Calculated properties

rVV10 predicts that NiAs-type titanium monoselenide (ε_biax = +2% in the (11-20) plane) has an electronic density of states near the Fermi level (within about 0.2 eV) of 0.653 states/eV per atom, a strain energy of 8.296 meV atom⁻¹ and an average in-plane stress (σxx + σyy)/2 (tensile > 0) of 3.890 GPa. DFT-PBEsol gives Fe3InSn2 (space group P6/mmm) (remark: not the ground state) an average volume per atom of 17.1 A^3/atom. SevenNet-0 (machine-learned potential) predicts that K2RhO2F (space group P-3m1) has a G_Hill of 32.74 GPa, a Hill-averaged Young's modulus of 85.28 GPa, an elastic stiffness constant C11 of 125.8 GPa, an elastic stiffness constant C12 of 46.30 GPa, an elastic stiffness constant C13 of 44.09 GPa and an elastic stiffness constant C33 of 127.5 GPa. DFT-PBEsol predicts that Zr3TaNi2 (space group Fmm2) has a longitudinal sound speed in the polycrystalline material of 4.656 km/s, a vt (polycrystal) of 2.016 km/s and a Debye temperature from elastic constants of 264.0 K. hybrid DFT (HSE06) gives calcium trisulfide (space group Aea2) a formation energy from the elements of -1.04 eV per atom. PET-OMAD-S (machine-learned potential) predicts that AgPt3 (space group Pmmm) has an average volume per atom of 15.3 A^3/atom. Experiment gives AgPt3 (Pm-3m) a volume of 14.83 Å³/atom (diffraction). hybrid DFT (HSE06) predicts that BiInS2 (space group R3m) has a theoretical minimum direct band gap of 0.570 eV. SG4 predicts that A15 Nb3Pt (space group Pm-3n) has an average volume per atom of 16.8 A^3/atom. As measured, it has a volume of 17.13 Å³/atom (diffraction). DFT-PBEsol predicts that MgZr2Al (space group I4/mmm) has an average volume per atom of 19.9 A^3/atom. optB88-vdW gives Ti5Cu (space group Cmmm) an average volume per atom of 16.2 A^3/atom. DFT-PBEsol gives Mg2KInS4 (space group I-42m) a lowest ω_opt(Γ) (< 0 if imaginary) of 83.51 cm⁻¹, a mean electronic dielectric constant ε∞ of 4.670, an orientationally averaged refractive index in the long-wavelength limit of 2.161 and a refractive index difference ne − no of -0.048. DFT-PBEsol gives NiGa2Se4 (space group I-42m) an electronic density of states near the Fermi level (within about 0.4 eV) of 0.664 states/eV per atom, a maximum phonon frequency at Γ (simulation cell) of 261.9 cm⁻¹ and a maximum site-projected spin moment of 0.750 μ_B. DFT (r2SCAN) gives GaAlBAs3 (space group P3m1) a direction-averaged hole mass mh (harmonic mean) of 0.171 m_0. rev-vdW-DF2 predicts that hafnium disulfide (space group R-3m) (at 1.5 GPa) has an average volume per atom of 21.8 A^3/atom. AM05 gives ZrPd2Cu (space group I4/mmm) an average volume per atom of 15.1 A^3/atom. GLLB-SC predicts that Mg3NSb (space group Pm-3m) (at 5 GPa) has a theoretical Eg of 2.13 eV. Experiment gives Mg3NSb (Pm-3m) a smallest direct gap of 1.3 eV (film, 295 K, optical absorption onset). DSH predicts that BeHg2Zn2S5 (space group R3m) has a theoretical minimum direct band gap of 2.088 eV. DFT (r2SCAN) gives CoNiFe (space group Imm2) a theoretical Eg of 0.00 eV. hybrid DFT (HSE06) gives BaSrZnAs2 (space group Cmc21) a conduction-band effective mass of 0.16 m_0. DFT (r2SCAN) predicts that Fr3HBrCl (space group C2/m) has a mean electronic dielectric constant ε∞ of 2.642 and an orientationally averaged refractive index in the long-wavelength limit of 1.625. HISS+SOC predicts that Au2InGaSe4 (space group I-4) has a conduction-band effective mass of 0.05 m_0. r2SCAN+SOC predicts that Ir2CuAl6 (space group P-3m1) has a formation energy from the elements of -0.58 eV per atom. DFT-PBEsol gives Ba2IrH5 (space group I4mm) an average volume per atom of 15.8 A^3/atom. hybrid DFT (HSE06) gives HgTlInSnI4 (space group Cm) an average volume per atom of 40.9 A^3/atom.